## In3Al2P5 (I-4m2), +1% biaxial strain in the (001) plane
HSE06 results
calculated minimum vertical band gap: 2.060 eV
observed: In3Al2P5 (alloy, P63mc): band gap = 2.23 eV (nanostructure, 300 K, photoluminescence)

## rhombohedral IrNaS$_2$ (R3m, #160)
LDA results
calculated minimum vertical band gap: 0.886 eV

## rhombohedral Ga$_4$InAs$_5$ (R3m, #160)
HSE06 results
calculated minimum vertical band gap: 0.795 eV
observed: Ga0.8In0.2As (alloy, F-43m): band gap = 1.13 eV (film, 300 K, direct; epitaxial single crystal on (100) GaAs, n = 1e17-1e18 cm-3, electroreflectance)

## post-perovskite MgGeO3 (Cmcm)
DD-RSH-CAM results
calculated minimum vertical band gap: 6.504 eV
observed: MgGeO3 (Pbca): optical gap = 5.68 eV (polycrystal, 295 K, diffuse reflectance)

## 3R-MoSe$_2$, -2.4% [0001] uniaxial strain
GFN1-xTB (tight binding) results
remark: doubtful: it relaxed to a cell whose proportions differ from the given one's by over 8%
calculated minimum vertical band gap: 1.171 eV
observed: unstrained MoSe2 (P63/mmc): smallest direct gap = 1.54 eV (spectroscopic ellipsometry)

## monoclinic Zn$_5$CdSSe$_5$ (Cm, #8), +1.2% shear, axes [001] and [010]
HSE06 results
calculated minimum vertical band gap: 2.384 eV

## pyrite-type SiO$_2$ (Pa$\bar{3}$, #205), P = 1.5 GPa
HSE06 results
calculated minimum vertical band gap: 6.716 eV
observed: SiO2 (P42/mnm) at ambient pressure: optical gap = 8.75 eV (single crystal, 290 K, optical absorption threshold)

## orthorhombic AuLiO$_2$ (Cmcm, #63)
PBE0 results
calculated minimum vertical band gap: 4.122 eV

## cubic SrBa$_3$O$_4$ (Pm$\bar{3}$m, #221)
ωB97X results
calculated minimum vertical band gap: 8.390 eV

## rhombohedral NiBaF$_6$ (R$\bar{3}$m, #166)
MS-B86bl results
calculated minimum vertical band gap: 2.165 eV

## hexagonal ZnKAs (P$\bar{6}$m2, #187)
WC results
remark: doubtful: the result may owe much to the strain of another method's geometry
calculated minimum vertical band gap: 0.264 eV

## monoclinic PbS (P2$_1$/m, #11), P = 1.5 GPa
TPSS results
calculated minimum vertical band gap: 0.843 eV
observed: PbS (rocksalt, Fm-3m) at ambient pressure: smallest direct gap = 0.41 eV (300 K)

## HgO2 (Pa-3), at 15 GPa
LAK results
calculated minimum vertical band gap: 0.265 eV

## GeSi3C4 (P-4m2)
TASK results
calculated minimum vertical band gap: 2.126 eV

## rhombohedral Al$_2$In$_3$P$_3$As$_2$ (R3m, #160), P = 3 GPa
PBEsol results
calculated minimum vertical band gap: 0.832 eV

## Ti2Sn3S4Se6 (P3m1), on the lattice of Hf2Sn3S4Se6
PBEsol0 results
calculated minimum vertical band gap: 1.120 eV